First-principles data

Crystal, Space group, System, Functional, Remark, Result, measured
Mo3 N4 W1, P-3m1, -, MACE-MPA-0 (machine-learned potential), -, formation energy -0.37 eV per atom, -
Cu3CdZn2O6, P3m1, -, PBEsol+DMFT, -, largest lasting moment of a d shell in the paramagnet 0.947 μB; largest instantaneous moment of a d shell 0.977 μB, -
Hf2 Nb1 Si1, P4/mmm, -, PET-OMAD-S (machine-learned potential), -, lowest optical phonon at the zone centre (negative if imaginary) 92.20 cm⁻¹, -
cubic antiperovskite Ca3GeO, Pm-3m, -, DFT (LDA), -, volume 19.5 Å³ per atom, volume 21.14 Å³/atom (diffraction)
Cd2 Ni1 Rh1, P4/mmm, -, hybrid DFT (HSE06), -, elastic constant C13 115.5 GPa; elastic constant C33 173.5 GPa; elastic constant C44 87.11 GPa; Poisson's ratio (Hill average) 0.317; longitudinal speed of sound in a polycrystal 4.520 km/s; transverse speed of sound in a polycrystal 2.341 km/s, -
Mg4LaGa3, P4/mmm, -, hybrid DFT (HSE06), -, volume 22.8 Å³ per atom, -
Cd2 Cs2 S4 Sr1, C2/m, constrained to the Cs2SrZn2S4 lattice, DFT (PBEsol), without LO-TO splitting, highest zone-center phonon frequency 312 cm⁻¹, -
B4 Nb1 Zr1, Pmmm, "superlattice, 1/1 stacking", DFT (LDA), -, density of states within about 0.4 eV of the Fermi level 0.246 states/eV per atom, -
Ca2 O3 Zn1, Immm, -, hybrid DFT (HSE06), -, lattice constant a 3.260 Å; lattice constant b 4.713 Å; lattice constant c 9.744 Å; density 4.293 g/cm³; mean distance to the nearest neighbour 2.248 Å, -
Pt2CuLi, Fm-3m, -, BEEF-vdW, -, lowest optical phonon at the zone centre (negative if imaginary) 107.6 cm⁻¹, -
Ge1 Si3 W2, P4/nmm, -, r2SCAN+D3(BJ)-ATM+SOC, -, formation energy -0.20 eV per atom, -
Al5 In2 P7, I-4m2, -, DFT (r2SCAN), -, mean electron effective mass 0.38 electron masses, -
AgYPd2, P4/mmm, -, HSEsol, -, density of states within about 0.2 eV of the Fermi level 0.246 states/eV per atom; mean Fermi velocity 6.437 10⁵ m/s, -
Sc1 Zn6 Zr1, P-6m2, constrained to the YZrZn6 lattice, r2SCAN+D3(BJ)-ATM, -, density of states within about 0.2 eV of the Fermi level 0.430 states/eV per atom, -
Hf1 Ni5, Cmmm, -, DFT (r2SCAN), -, volume 11.9 Å³ per atom, -
Ca2MgO3, Immm, -, DFT (r2SCAN), -, volume 12.4 Å³ per atom, -
Cs2AgF5, P4/mmm, -, hybrid DFT (HSE06), -, shear modulus (Hill average) 7.48 GPa; Young's modulus (Hill average) 19.48 GPa; elastic constant C11 29.13 GPa; elastic constant C12 4.87 GPa; elastic constant C13 9.02 GPa; elastic constant C33 49.25 GPa, -
Ca3 Ge1 O5, P-43m, -, r2SCAN+D3(BJ)-ATM, -, volume 14.2 Å³ per atom, -
Co2 Mg2 O5 Zn1, Imm2, -, DFT (r2SCAN), -, largest spin moment on one atom 2.505 μB, -
Ru3 Ti5, P4/mmm, -, AM05, -, formation energy -0.57 eV per atom, -
Ga1 Ge1 Na1 S4, I-4, -, DFT (r2SCAN), -, static dielectric constant 7.5, -
Li4 S1 Te3, P1, -, hybrid DFT (HSE06), -, computed band gap 1.24 eV, -
S1 Sc4 Se5, Fdd2, -, PET-MAD-S 1.6 (machine-learned potential), -, transverse speed of sound in a polycrystal 2.947 km/s; elastic Debye temperature 337.5 K, -
Ca1 Cd2 La1, Fm-3m, -, DFT (PBEsol), -, resistivity at 300 K 30.2 μΩ cm, -